C30H18 (P21/c): theory against experiment

Volume. Calculations give 9.055 Å³/atom with r²SCAN+D3(BJ), 9.382 Å³/atom with HSE06+D3, 8.764 Å³/atom with PET-OMAD-S+D3(BJ) (machine-learned potential) and 9.138 Å³/atom with rVV10. Measurements give 9.30 Å³/atom (100 K, diffraction).